compound	symmetry	system	functional	remark	result	expt.
BeZnSTe	R3m	+1.6% uniaxial strain along [0001], other dimensions held	DD-RSH-CAM	-	calculated band gap 1.81 eV	-
MoAu	#59	-	DFT (LDA)	-	calculated band gap 0.00 eV	-
Sn4GeSe5	#79	-	SOGGA11	doubtful: the gap is so narrow that the bands may be inverted	mean electron effective mass 0.11 m_e	-
SrCaNCl	#166	-	PET-OMAD-S+D3(BJ) (machine-learned potential)	-	lowest optical phonon at the zone centre (negative if imaginary) 59.59 cm⁻¹	-
Mo5RuAgAl	Pmm2	-	DFT (PBEsol)	-	density 9.909 g/cm³; mean distance to the nearest neighbour 2.485 Å; lattice constant a 4.904 Å; lattice constant b 4.937 Å; lattice constant c 4.954 Å; mean distance from the Ag site to its 12 nearest neighbours 2.771 Å	-
strontium yttrate (SrY2O4)	#63	-	hybrid DFT (HSE06)	-	calculated smallest direct gap 4.759 eV	SrY2O4 (Pnma): band gap 6.1 eV (vacuum-ultraviolet reflectance)
K4OI2	I4/mmm	-	DFT (PBEsol)	-	static dielectric constant 7.2	-
CsMg4PAs2	P4/mmm	at 3 GPa	DFT (r2SCAN)	-	static dielectric constant 10.8	-
NiCu3In2	P-3m1	+2.4% biaxial strain in the (10-10) plane, other dimensions held	DFT (PBEsol)	without LO-TO splitting	highest zone-center phonon frequency 188 cm-1	-
Ba3SrAsBiO	#44	-	DFT (r2SCAN)	-	hole mass (harmonic mean over directions) 0.287 m_e; highest zone-centre vibration of the computed cell 275.4 cm⁻¹; energy of mixing from Sr4AsBiO and Ba4AsBiO in the I4mm structure -10.52 meV/atom	-
Tl2Au2Se3S	#38	-1.2% uniaxial strain along [010]	MACE-MPA-0 (machine-learned potential)	-	volume 29.4 Å³/atom	-
SnGeTe3	#162	-	HSE12	-	density of states within about 0.4 eV of the Fermi level 0.262 states/eV per atom	-
TaSnSe2	P-6m2	-1.5% uniaxial strain along [1-100]	hybrid DFT (HSE06)	-	calculated band gap 0.00 eV	-
MnFeInGa	#47	-1% biaxial strain in the (010) plane	DFT (PBEsol)	-	volume 14.1 Å³/atom	-
ScIrRhAl	#119	-	DFT (PBEsol)	-	density of states within about 0.4 eV of the Fermi level 0.219 states/eV per atom; highest zone-centre vibration of the computed cell 347.9 cm⁻¹	-
KIF2	#194	+3% biaxial strain in the (10-10) plane	LDA+SOC	-	calculated band gap 0.84 eV	-